Experiment gives Mg2Ge (Fm-3m) at ambient pressure a shear modulus of 46.8 GPa (Voigt average from measured stiffnesses), a C11 of 117.9 GPa (sound velocities), a C12 of 23 GPa (single crystal, 298 K, adiabatic) and a C44 of 47 GPa (single crystal, 298 K, adiabatic).
Q: What does GGA-PBEsol give for antifluorite magnesium germanide (at 3 GPa)?
A: The arithmetic mean of the Voigt and Reuss shear moduli is 47.47 GPa, the Young's modulus (Voigt–Reuss–Hill average) is 114.4 GPa, the C11 is 128.1 GPa, the C12 is 32.86 GPa, the C44 is 47.38 GPa and the VRH Poisson's ratio is 0.205.

Q: What does PET-OMAD-S (machine-learned potential) give for ordered CdTe0.5S0.5 (space group P-4m2)?
A: The arithmetic mean of the Voigt and Reuss shear moduli is 14.48 GPa, the Young's modulus (Voigt–Reuss–Hill average) is 39.48 GPa, the maximum phonon frequency at Γ (simulation cell) is 252.3 1/cm, the energy of mixing ΔE_mix (reference states: CdTe and CdS, both in space group F-43m) is 35.32 meV/atom, the VRH Poisson's ratio is 0.363 and the longitudinal sound velocity v_l (polycrystalline) is 3.515 km/s.

Experimentally, SrO (Fm-3m) has a shear modulus of 59 GPa (cubic, 293 K, polycrystal average from single-crystal data), a Young's modulus of 143 GPa (cubic, polycrystal, 293 K), a C11 of 160.1 GPa (cubic, single crystal, 300 K), a C12 of 46 GPa (rocksalt), a C44 of 55.6 GPa (rocksalt) and a Poisson's ratio of 0.21 (cubic, polycrystal, 293 K).
Task: estimate the GGA-PBEsol result for rock-salt strontium oxide (space group Fm-3m).
Answer: arithmetic mean of the Voigt and Reuss shear moduli 59.95 GPa, Young's modulus (Voigt–Reuss–Hill average) 148.3 GPa, C11 185.5 GPa, C12 48.14 GPa, C44 54.74 GPa and VRH Poisson's ratio 0.237

Task: estimate the GGA-PBEsol result for ordered In0.5Ga0.5P (space group P3m1) (+1.2% uniaxial strain along [0001]).
Answer: arithmetic mean of the Voigt and Reuss shear moduli 39.44 GPa, Young's modulus (Voigt–Reuss–Hill average) 99.83 GPa, C11 126.6 GPa, C12 47.34 GPa and C13 34.11 GPa